DFT results

According to DFT-r2SCAN, IrPt$_{3}$Cu$_{4}$As in Amm2 has a ΔE$_{f}$ of -0.1 eV per atom.
According to r2SCAN+U, Li$_{4}$Fe$_{2}$Cr$_{3}$V$_{3}$O$_{16}$ in Cm has a total magnetic moment per atom of 0.0 Bohr magnetons per atom.
At the DFT-r2SCAN level, MgAg$_{7}$ in Fm$\bar{3}$m shows a ΔE$_{f}$ of -0.1 eV per atom.
According to r2SCAN+rVV10, ThOBr in P4/nmm has a total magnetic moment per atom of 0.3 Bohr magnetons per atom.
At the DFT-r2SCAN level, GaAlTeO$_{6}$ in P4$_{2}$nm shows a B$_{0}$ of 221 GPa.
At the r2SCAN+U+rVV10 level, V2WO6 in P42/mnm shows a shear modulus μ of 100 GPa and a Young's modulus (Y) of 262 GPa.
According to DFT-r2SCAN, Ge$_{4}$SbPTe$_{4}$ in R3m has a total magnetic moment per atom of 0.0 Bohr magnetons per atom.
According to r2SCAN+rVV10, Sb$_{2}$Se$_{3}$ (antimony triselenide) in C2/m has a computed band gap of 0.6 eV. As measured, Sb2Se3 (Pnma) has a band gap of 1.2 eV (300 K).
At the DFT-r2SCAN level, Li2SiP2 in Fdd2 shows an atomic volume of 17 Å³/atom.
At the DFT-PBEsol level, SrPbZnWO$_{6}$ in I$\bar{4}$ shows a volumetric mass density of 8.52 g/cm3 and an energy above the lowest-energy combination of other phases of 48 meV/atom.
According to DFT-r2SCAN, Hf$_{2}$Co$_{3}$Ni in R$\bar{3}$m has a B$_{0}$ of 177 GPa.
At the DFT-PBEsol level, Li$_{3}$Ir$_{2}$ in P6$_{3}$/mmc shows a ΔE$_{f}$ of -0.1 eV per atom.
At the the Bethe-Salpeter equation for an X-ray absorption spectrum (on r2SCAN's bands) level, ScRuNOF$_{6}$ in Imm2 shows a σ$_{abs}$ at the first O K-edge XAS peak (BSE) of 6.80 Mb.
According to DFT-r2SCAN, Zn$_{5}$As$_{2}$S$_{10}$ in C222 has a ΔE$_{f}$ of -0.5 eV per atom.
According to DFT-HSE06, Ra$_{2}$ZrO$_{4}$ in I4/mmm has an atomic volume of 18 Å³/atom.
According to DFT-r2SCAN, Rh$_{2}$Si in Fm$\bar{3}$m has a volumetric mass density of 8.98 g/cm3, an energy above the lowest-energy combination of other phases of -29 meV/atom, an energy of cohesion of 5.93 eV per atom and a density of states at the Fermi energy of 0.58 per eV per atom. Experimentally, Rh2Si (α-Co2Si type, Pnma) has a density of 9.9 g/cm³.
According to vdW-DF-cx, beta-GaSe in P63/mmc has a computed band gap of 0.7 eV. Experiment gives it a band gap of 2.0 eV.
At the DFT-HSE06 level, MgCoIrS4 in Imma shows a computed band gap of 1.6 eV.
At the DFT-r2SCAN level, full-Heusler Co$_{2}$FeSi shows a maximum on-site magnetic moment of 3.10 μ_B, a net magnetization of 1.59 T and a Fermi-level spin polarization magnitude of 70 %. In experiments on it, the ordered moment is 2.6 μB (L2_1 full Heusler, for Fe, 300 K, XMCD at L2) and the saturation magnetisation is 1.508 T (L21).
According to DFT-r2SCAN, Sc$_{3}$Te$_{2}$Se in R$\bar{3}$m has a transport spin polarisation P$_{t}$ (negative for minority spin) of -10 %, a lowest intraband plasma frequency over all polarization directions of 2.43 eV, a largest plasma energy ħω_p along any direction of 3.04 eV, a resistivity–mean free path product of 20.0 10⁻¹⁶ Ω m², a resistivity–mean free path product along the most favorable axis of 18.3 10⁻¹⁶ Ω m² and a ρλ along the worst axis of 24.8 10⁻¹⁶ Ω m².
According to DFT-r2SCAN, Zn$_{7}$O$_{6}$S in P2$_{1}$ has an atomic volume of 13 Å³/atom.
At the DFT-r2SCAN level, AlS (aluminum monosulfide) in Pnnm shows an atomic volume of 23 Å³/atom.
At the DFT-HSE06 level, GaN (gallium(III) nitride) in Fm$\bar{3}$c shows a computed min. direct gap of 3.41 eV. Experimentally, GaN (2H, P63mc) has a band gap of 3.4 eV.
At the r2SCAN+rVV10 level, Cd$_{2}$SeS in Pna2$_{1}$ shows a computed band gap of 1.3 eV.
According to DFT-r2SCAN, Ta$_{3}$Os(111) surface in Pm$\bar{3}$n has a surface energy of 3.1 J/m².
At the r2SCANh level, CdGa$_{18}$P$_{18}$S in R3 shows a bandgap calculated with spin–orbit coupling (SOC) of 2.33 eV, a volumetric mass density of 4.19 g/cm3 and an energy above the lowest-energy combination of other phases of 22 meV/atom.
According to DFT-r2SCAN, Cr23C6-type Fe$_{23}$B$_{6}$ in Fm$\bar{3}$m has a total magnetic moment per atom of 2.0 Bohr magnetons per atom.
According to r2SCAN+rVV10, SrPt in P63/mmc has a total magnetic moment per atom of 0.0 Bohr magnetons per atom.
At the DFT-r2SCAN level, YReB$_{2}$(100) surface in Pnma shows an E$_{vac}$ − E$_{F}$ of 2.7 eV.
At the r2SCAN+rVV10 level, Cs$_{2}$Zn$_{3}$SnTe$_{6}$ in C2/c (temperature: 300) shows a lattice contribution to the c-axis thermal conductivity at room temperature from Boltzmann transport theory at the r2SCAN level of 0.31 W m-1 K-1.
At the DFT-r2SCAN level, MnBeB$_{3}$ in Cm shows a shear modulus μ of 202 GPa and a Young's modulus (Y) of 475 GPa.
According to r2SCAN+rVV10, Y$_{2}$BiO$_{2}$ in Cmce has an atomic volume of 20 Å³/atom.